Computed values

When Cr5B3 in No. 140 is calculated with rVV10, the volume is 9.3 Å³/atom. As measured, it has a volume of 9.91 Å³/atom (diffraction).

We ran HSEsol on BaV2O6·H2O in P212121 and found that its volume is 13.3 Å³/atom.

When cubic Nb3Sn is calculated with PBE+D3, the G_iso is 39.1 GPa, the Young's modulus of a randomly oriented polycrystal is 109 GPa, the Poisson's ratio of a randomly oriented polycrystal is 0.397, the C11 is 241 GPa, the C12 is 146 GPa and the C13 is 146 GPa. As measured, it has a Young's modulus of 130 GPa (A15, polycrystal, 300 K, reacted layer, about 1-2 at.% Cu, slightly Sn-poor, vibrating reed), a C11 of 253.8 GPa (single crystal, 300 K, 24.5 at.% Sn, ultrasonic) and a C12 of 112.4 GPa (single crystal, 300 K, 24.5 at.% Sn, ultrasonic).

We ran BLYP on C14 ScFe2 in No. 194 and found that its spin magnetic moment of Sc is 0.37 μB and its spin magnetic moment of Fe is 1.70 μB.

We ran BEEF-vdW on InAs and found that its frequency of the q = 0 transverse optical mode is 196 cm^-1. Measurements on InAs (F-43m) find a zone-centre TO phonon of 6.57 THz, or 219 cm⁻¹ (cubic).

When CsLiSO4 in No. 62 is calculated with SCAN, the a is 8.609 Å, the b-axis lattice constant is 5.437 Å and the c-axis lattice parameter is 9.533 Å. Experiment gives it a = 8.809, b = 5.449, c = 9.444 Å (diffraction, on the paper's own axes).

When CdO in No. 225 is calculated with rVV10, the theoretical energy gap is 0.00 eV. Measurements on CdO (Fm-3m) find an optical gap of 2.29 eV (polycrystal, direct, Burstein-shifted, electron concentration 0.9 to 1.6e20 cm-3, photocurrent quantum yield spectra).

We ran optB86b-vdW on rutile MnF2 in No. 136 and found that its theoretical minimum direct energy gap is 2.30 eV. In experiments on MnF2 (P42/mnm), the band gap is 9.0 eV (rutile).

We ran r2SCAN+rVV10 on ilmenite FeTiO3 in R-3 and found that its net magnetic moment μ is 0.80 μ_B/atom.

We ran BEEF-vdW on NaSi3BO8 in No. 2 and found that its formation enthalpy is -2.64 eV per atom.

When antifluorite K2Te is calculated with DFT (PBEsol), the volume is 44.1 Å³/atom. Experiment gives it a volume of 45.15 Å³/atom (diffraction).

We ran PET-OMATPES (a learned potential that was trained on r2SCAN), at its own relaxed structure and not DFT's on α-Cd3As2 in No. 142 and found that its volume is 26.0 Å³/atom. In the lab, it shows a volume of 25.36 Å³/atom (100 K, diffraction).

When MgBr2 in No. 164 is calculated with vdW-DF-cx, the theoretical minimum direct energy gap is 4.34 eV. Experimentally, it has a band gap of 8.2 eV.

We ran B3LYP on DyAs in No. 225 and found that its volume is 25.4 Å³/atom. In the lab, it shows a volume of 24.14 Å³/atom (diffraction).

When hexagonal P4O10 in No. 161 is calculated with revPBE, the formation enthalpy is -1.81 eV per atom. In experiments on it, the formation enthalpy is -360 kcal/mol for P2O5, or -2.23 eV/atom (M form, 291 K, from white P, combustion calorimetry).

When L12 YPt3 in Pm-3m is calculated with RPBE, the volume is 17.9 Å³/atom. Experiment gives it a volume of 16.93 Å³/atom (diffraction).

We ran MS2 on 1T-TiTe2 in No. 164 and found that its theoretical energy gap is 0.00 eV. In the lab, it shows a band gap of 0 eV (metallic, no gap).

When alpha-Bi2Mo3O12 is calculated with r2SCAN+D4, the static dielectric constant is 25.4. In experiments on it, the static permittivity is 19 (ceramic, at microwave frequency).

We ran OFR2 on Pd2Si in No. 189 and found that its a is 6.436 Å and its c-axis lattice parameter is 3.504 Å. As measured, Pd2Si (P-62m) has a = 6.493 Å (Fe2P type).

When zircon-type LuPO4 is calculated with revPBE+D3, the a is 6.817 Å and the c-axis lattice parameter is 5.996 Å. In the lab, it shows a = 6.792, c = 5.954 Å (zircon).

When FeGa3 in No. 136 is calculated with LAK, the theoretical energy gap is 0.81 eV.

When TlCl in Pm-3m is calculated with optB88-vdW, the C33 is 46.6 GPa, the C44 is 9.9 GPa and the C66 is 9.9 GPa. Measurements on TlCl (Pm-3m) find a C44 of 7.6 GPa (single crystal).

We ran PBE0 on Li2WO3(TeO3) in No. 14 and found that its volume is 12.3 Å³/atom. In experiments on it, the volume is 12.21 Å³/atom (293 K, diffraction).

When ZrS3 in No. 11 is calculated with r2SCAN meta-GGA (remark: the highest of several in any direction), the zone-centre longitudinal optic mode frequency is 541 cm^-1.

We ran RPBE on tetragonal zircon BiVO4 and found that its C33 is 244 GPa, its C44 is 33.4 GPa and its C66 is 12.2 GPa.

When CaWO4 in No. 88 is calculated with vdW-DF-cx, the C33 is 129 GPa, the C44 is 31.5 GPa and the C66 is 36.5 GPa. As measured, it has a C33 of 132.4 GPa (1.5 K, ultrasound velocities), a C44 of 33.61 GPa (300 K, ultrasound velocities) and a C66 of 44.9 GPa (single crystal, 293 K).

We ran PBE+U on double perovskite Cs2NaFeCl6 in No. 225 (remark: without LO-TO splitting) and found that its maximum zone-center phonon frequency (no LO-TO splitting) is 268 cm^-1. Experiment gives Cs2NaFeCl6 (Fm-3m) a highest zone-centre phonon of 299.7 cm⁻¹ (single crystal, 110 K, polarised Raman scattering).

We ran r2SCANh on HfGeO4 in No. 88 and found that its C33 is 353 GPa, its C44 is 88.3 GPa and its C66 is 119 GPa.

When orthorhombic I is calculated with r2SCAN+D4, the a is 7.514 Å, the b-axis lattice constant is 4.586 Å and the c-axis lattice parameter is 9.795 Å. When it is measured, a = 7.265, c = 9.791 Å (on the paper's own axes).

We ran G0W0@r2SCAN, plus r2SCAN's shift by spin-orbit coupling on rhombohedral Zn2GeO4 (on the r2SCAN structure) and found that its theoretical minimum direct energy gap is 4.88 eV. In the lab, it shows a band gap of 4.68 eV.

When melilite-type Sr2MgSi2O7 is calculated with PBE0, the a is 8.018 Å and the c-axis lattice parameter is 5.172 Å. As measured, it has a = 8.01, c = 5.164 Å (powder X-ray diffraction).

We ran B3LYP on kagome Fe3Sn2 in R-3m and found that its volume is 18.1 Å³/atom.